Calculated properties

ClO₆OsSr₄ in P1̄, No. 2 / r²SCAN+rVV10 / largest atomic moment: 1.39 μB / magnetisation: 0.00 T / lead of parallel spins over the best other order: -8 meV per magnetic atom
GdRhSb in Pnma / r2SCAN / largest atomic moment: 7.08 μB / magnetisation: 0.00 T / size of the spin polarisation at Fermi level: 0.0 % / lead of parallel spins over the best other order: -6 meV per magnetic atom
Gd2PdO4 in I4/mmm / r2SCAN / largest atomic moment: 6.86 μB / magnetisation: 0.00 T / size of the spin polarisation at Fermi level: 0.0 % / lead of parallel spins over the best other order: -4 meV per magnetic atom
BLiMn₃O₅ in Ama2, No. 40 / r²SCAN+U / largest atomic moment: 3.98 μB / magnetisation: 0.00 T / lead of parallel spins over the best other order: -107 meV per magnetic atom
AlTi₂V in Fm3̄m, No. 225 / r2SCAN / largest atomic moment: 1.95 μB / magnetisation: 0.32 T / size of the spin polarisation at Fermi level: 30 % / lead of parallel spins over the best other order: 146 meV per magnetic atom
UO₂ (uranium(IV) oxide) in Immm, No. 71 / r2SCAN / largest atomic moment: 1.66 μB / magnetisation: 0.00 T / lead of parallel spins over the best other order: -7.9 meV per magnetic atom [expt.: UO2 (fluorite, Fm-3m): ordered moment 1.74 μB (for U, 5 K)]
Eu₂RhSi in Amm2, No. 38 / PBE / largest atomic moment: 6.75 μB / magnetisation: 1.64 T / size of the spin polarisation at Fermi level: 41 % / lead of parallel spins over the best other order: 5 meV per magnetic atom
CaEuN₂ in C2/m, No. 12 / r2SCAN / largest atomic moment: 6.33 μB / magnetisation: 0.00 T / size of the spin polarisation at Fermi level: 0.0 % / lead of parallel spins over the best other order: -17 meV per magnetic atom